Crystal	Space group	Case	expt.	Theory	Remark	Result
Pd4NiAu	P4/mmm	-	-	MACE-MPA-0 (machine-learned potential)	-	shear modulus (Hill average) 49.66 GPa; Young's modulus (Hill average) 134.2 GPa; elastic constant C11 222.9 GPa; elastic constant C12 88.25 GPa; elastic constant C13 136.9 GPa; elastic constant C33 188.0 GPa
NaLuRuH6	F-43m	-	-	SCAN	-	mean electron effective mass 0.67 electron masses
CaBiN	Pmmn	-	-	PET-OMAD-S (machine-learned potential)	-	volume 20.9 Å³ per atom
CsRb5Au4I2	C2	-	-	GGA-PBEsol	-	mean electronic relative permittivity 3.524; long-wavelength refractive index (mean over directions) 1.877
magnesium antimonate (MgSb2O6)	P-31m	-	-	SevenNet-0 (machine-learned potential)	-	lowest optical phonon at the zone centre (negative if imaginary) 107.5 cm⁻¹
Be4Se3S	Amm2	-	-	GFN1-xTB (tight binding)	-	volume 17.2 Å³ per atom
Al6PAs5	C222	biaxial ε_∥ = +1.5%, (001) plane	-	HSE06 hybrid DFT	-	theoretical smallest direct gap 1.956 eV
wolframite-type InVO4	P2/c	+1.5% biaxial strain in the (100) plane	unstrained InVO4 (Cmcm): highest zone-centre phonon 918 cm⁻¹ (Raman)	r2SCAN meta-GGA	without LO-TO splitting	highest zone-center phonon frequency 819 cm⁻¹
Ba2Mg	I4/mmm	on the lattice of Ba2Al	-	GGA-PBEsol	-	resistivity times mean free path, ρλ (along c) 25.32 10⁻¹⁶ Ω m²
Ge5SSe3Te	R3m	-	-	GGA-PBEsol	-	formation energy -0.21 eV per atom
SrAg2PbCl6	R-3	-	-	r2SCAN meta-GGA	without LO-TO splitting	highest zone-center phonon frequency 228 cm⁻¹
CdZn2Te3	Cmc2_1	-	-	r2SCAN+rVV10	-	mean electron effective mass 0.11 electron masses